tetragonal CaGe2MgRh2 (P4mm)
functional: LDA
formation energy from the elements: -0.68 eV per atom

Ga4Sb3As (P3m1)
functional: PET-OMAD-S (machine-learned potential)
remark: metallic, and in good metals electrons carry most of the heat; the lattice part leaves out scattering by electrons, so may be too high
average lattice thermal conductivity at room temperature: 14.98 W/(m·K)
κ_L perpendicular to c at room temperature: 15.97 W/(m·K)
c-axis lattice thermal conductivity at room temperature: 13.00 W/(m·K)
average lattice thermal conductivity of the isotopically pure crystal at room temperature: 15.21 W/(m·K)
lab value: GaAs0.25Sb0.75 (alloy, F-43m): thermal conductivity = 0.058 W/(cm K) (ceramic, 300 K, total, hot pressed)

4H-Ge, biaxially strained by +3.6% in the (11-20) plane
functional: Tersoff (force field)
remark: without LO-TO splitting
highest Γ-point phonon frequency: 320 cm-1
lab value: unstrained Ge (Fd-3m): highest zone-centre phonon = 301 cm⁻¹ (Raman spectroscopy)

LaNb2Al4 (I4/mmm)
functional: PBEsol
formation energy from the elements: -0.36 eV per atom

tetragonal IrPtTaZn (I-4m2)
functional: vdW-DF
V/N: 15.8 Å^3/atom

orthorhombic CsHO (Cmc21), biaxially strained by -1.5% in the (001) plane
functional: GW (G0W0@PBE)
calculated band gap: 6.02 eV

tetragonal CoPt2Sc3 (P4/mmm)
functional: BLYP
DOS within ~0.2 eV of E_F: 0.564 states/eV per atom
spin polarization near E_F: 2.29 %
largest local spin magnetic moment μ_spin: 0.871 μB

Ba2AuSi (R3m)
functional: MS-B86bl
DOS within ~0.2 eV of E_F: 0.701 states/eV per atom
mean Fermi speed: 3.224 10⁵ m/s

monoclinic Ga5N4Sb (Cm)
functional: MACE-MPA-0 (machine-learned potential)
G_VRH: 48.79 GPa
VRH Young's modulus: 124.0 GPa
Voigt-Reuss-Hill Poisson ratio ν_VRH: 0.271
v_L (polycrystal): 5.036 km/s
polycrystalline shear wave velocity: 2.823 km/s
Debye temperature (elastic): 385.6 K

cubic IrNbPb (F-43m)
functional: r²SCAN
lowest ω_opt(Γ) (< 0 if imaginary): 156.8 cm-1

monoclinic Cd5MgS6 (Cm), biaxially strained by -2.4% in the (010) plane
functional: PBEsol
remark: doubtful
average high-frequency dielectric constant: 5.879
n_avg (long-wavelength limit, mean over directions): 2.425

trigonal O2PbS2SrZn2 (P3m1)
functional: HSE06+BSE
real part of the complex refractive index at 589 nm with excitonic effects: 2.613

tetragonal AuInSn2 (P4mm)
functional: LDA
remark: doubtful: it includes the strain energy of another functional's geometry
formation energy from the elements: -0.05 eV per atom

LiTaRuSn (F-43m)
functional: PBEsol
electron effective mass: 0.43 m_e

rhombohedral CdSe2Te3Zn4 (R3m), [1-100] axis strained uniaxially by +1%
functional: r²SCAN
calculated minimum direct band gap: 0.656 eV

cubic CoFeMoSi (F-43m)
functional: WC
net magnetic moment μ: 0.65 μB/atom

hexagonal AuTe2Ti6 (P-62m)
functional: HSE06
formation energy from the elements: -0.46 eV per atom

cubic Au3Cr (Pm-3m)
functional: PBEsol
DOS within ~0.2 eV of E_F: 0.490 states/eV per atom
mean Fermi speed: 4.708 10⁵ m/s
spin polarization near E_F: 2.16 %
G_VRH: 27.40 GPa
VRH Young's modulus: 77.72 GPa
elastic stiffness coefficient c11: 179.1 GPa

cubic Li2O6TeTi (Fm-3m)
functional: MACE-MPA-0 (machine-learned potential)
V/N: 11.5 Å^3/atom

rhombohedral Cd5S3Se2 (R-3m)
functional: r²SCAN
remark: without LO-TO splitting
highest Γ-point phonon frequency: 268 cm-1

Pb3SnSe2S2 (C2/m)
functional: PBEsol
K_0: 56 GPa

beta-GaS, uniaxially strained by +2.25% along [0001], zero transverse strain
functional: DD-r2SCANH
calculated minimum direct band gap: 3.301 eV
lab value: unstrained GaS (P63/mmc): smallest direct gap = 3.05 eV

rhombohedral AlIn4N2Sb3 (R3m)
functional: r²SCAN
lowest ω_opt(Γ) (< 0 if imaginary): 23.31 cm-1

FeNiO3 (R-3)
functional: r²SCAN
formation energy from the elements: -1.35 eV per atom